First-principles data

Q: What does r²SCAN give for Mg2Ir3PtSn4 in P-4m2?
A: The interband contribution to ε2 at 3 eV is 9.7 and the interband contribution to ε2 at 5 eV is 7.3.

Q: What does r²SCAN give for CaP2S6 in C2/c?
A: The energy above the convex hull is 90 meV/atom, the E_coh per atom is 3.64 eV atom⁻¹ and the theoretical density is 2.28 g cm⁻³.

Q: What does r²SCAN+rVV10 give for RbNaAgCl3 in P21/m?
A: The ΔHf is -1.66 eV atom⁻¹.

Q: What does r²SCAN give for YFeCuGe2 in I-4m2?
A: The 4s-projected electron count per Ge site in the occupied bands is 1.4, the DOS-weighted average of E − EF over occupied Ge 4s states is -9.42 eV, the 4p-projected electron count per Ge site in the occupied bands is 3.2 and the DOS-weighted average of E − EF over occupied Ge 4p states is -3.53 eV.

Task: estimate the r²SCAN shifted to the HSE06 gap result for RbZn4As3 in P4/mmm.
Answer: computed onset–gap separation (E_onset − E_gap) 1.04 eV, direct absorption edge (α = 10 μm⁻¹) 2.78 eV, absorption coefficient at 589 nm from direct transitions 4.3 per μm and maximum theoretical PV efficiency for a 0.5-micrometer-thick absorber (direct absorption only) 11.2 %

Task: estimate the r²SCAN result for AcAlSeO6 in P312.
Answer: ΔHf -2.35 eV atom⁻¹

Task: estimate the r²SCAN result for BaRhSi2 in Cmcm.
Answer: absorption cross section per unit volume of a small sphere in water from 400 to 700 nm 21 μm²/μm³ and absorption cross section per unit volume of a small sphere in water from 700 to 1350 nm 7.7 μm²/μm³

Task: estimate the r²SCAN result for CrNiRh2 in I4/mmm.
Answer: main component Vzz of the EFG tensor at Cr 1.92 ×10²¹ V/m², (Vxx − Vyy)/Vzz at the Cr site 0.31, modulus of the chromium nuclear quadrupole coupling e²Qq/h 6.97 MHz, highest pure quadrupole resonance frequency of chromium 3.54 MHz, main component Vzz of the EFG tensor at Ni 1.76 ×10²¹ V/m² and (Vxx − Vyy)/Vzz at the Ni site 0.52

Q: What does r²SCAN+rVV10 give for Sn3PSe2 in I4/mmm (remark: metallic, and in good metals electrons carry most of the heat)?
A: The B/G is 2.23, the speed of sound (longitudinal) is 3.89 km/s, the S-wave velocity VS is 2.06 km/s, the mean acoustic wave velocity is 2.30 km/s, the Debye temperature is 235 K and the theoretical minimum κL is 0.52 W/mK.

Task: estimate the r²SCAN result for RbK2AgF4 in Cmcm.
Answer: volume per atom 19.6 Å3/atom

Q: What does r²SCAN give for Th2Mn2Ge2C in C2/m?
A: The density of states at the Fermi level with spin-orbit coupling is 0.36 per eV per atom.

Task: estimate the r²SCAN result for ZrCu2 in Cmcm.
Answer: interband contribution to ε2 at 3 eV 12 and interband contribution to ε2 at 5 eV 12

Q: What does r²SCAN+rVV10 give for La8As3NTe4 in R-3m?
A: The La-5d N(EF) per eV per La atom is 0.64, the La-4f N(EF) per eV per La atom is 0.084, the As-4s N(EF) per eV per As atom is 0.002, the As-4p N(EF) per eV per As atom is 0.060, the N-2p N(EF) per eV per N atom is 0.035 and the Te-5s N(EF) per eV per Te atom is 0.002.

Q: What does r²SCAN give for LaCoRhGe2 in I-4m2?
A: The ρ × λ (worst axis) is 19.3 ×10⁻¹⁶ Ω m².

Q: What does r²SCAN give for RbNa2AgO2 in Pnnm?
A: The 4p-projected electron count per Rb site in the occupied bands is 6.0, the centroid of the occupied Rb 4p PDOS (E_VBM = 0) is -10.53 eV, the 4d-projected electron count per Ag site in the occupied bands is 9.6, the centroid of the occupied Ag 4d PDOS (E_VBM = 0) is -3.39 eV, the 2p-projected electron count per O site in the occupied bands is 5.3 and the centroid of the occupied O 2p PDOS (E_VBM = 0) is -1.16 eV.

Q: What does r²SCAN+rVV10 give for CsLi2LaI6 in R-3?
A: The highest pure quadrupole resonance frequency of iodine is 23.7 MHz.

Task: estimate the r²SCAN+rVV10 result for C14H8Cu2N14 in P2_1/c.
Answer: paramagnetic Curie–Weiss temperature -8.4 K

Q: What does r²SCAN give for tetragonal europium orthoniobate?
A: The volume per atom is 12.9 Å3/atom.

Task: estimate the r²SCAN result for Ca2Zn3In5 in Ibam.
Answer: interband contribution to ε2 at 0.5 eV 21, interband contribution to ε2 at 0.75 eV 21, interband contribution to ε2 at 1 eV 22, interband contribution to ε2 at 1.25 eV 25, interband contribution to ε2 at 1.5 eV 28 and interband contribution to ε2 at 2 eV 28

Q: What does r²SCAN give for Pd4Cu4Zn in I4/mmm?
A: The ρ × λ (worst axis) is 10.7 ×10⁻¹⁶ Ω m².

Task: estimate the r²SCAN result for AgSb in P-1.
Answer: Ag-4d N(EF) per eV per Ag atom 0.058, Sb-5s N(EF) per eV per Sb atom 0.043 and Sb-5p N(EF) per eV per Sb atom 0.45

Task: estimate the r²SCAN result for Ce2Pd21Si6 in Fm-3m.
Answer: Ce-5d N(EF) per eV per Ce atom 0.34, Ce-4f N(EF) per eV per Ce atom 2.07, Pd-4d N(EF) per eV per Pd atom 0.27 and Si-3p N(EF) per eV per Si atom 0.51

Task: estimate the r²SCAN result for Sc6PtAg5 in Immm.
Answer: bulk modulus B0 97 GPa

Q: What does GW (G0W0 from r²SCAN) give for La2CrO6 in C2/c?
A: The computed direct band gap is 3.92 eV, the quasiparticle renormalization factor Z at the VBM is 0.75, the Z factor at the conduction band edge is 0.73, the computed band gap with SOC is 3.91 eV and the computed Eg^dir (with SOC) is 3.91 eV.
When it is measured, the band gap is 2.39 eV (powder, diffuse reflectance absorption edge).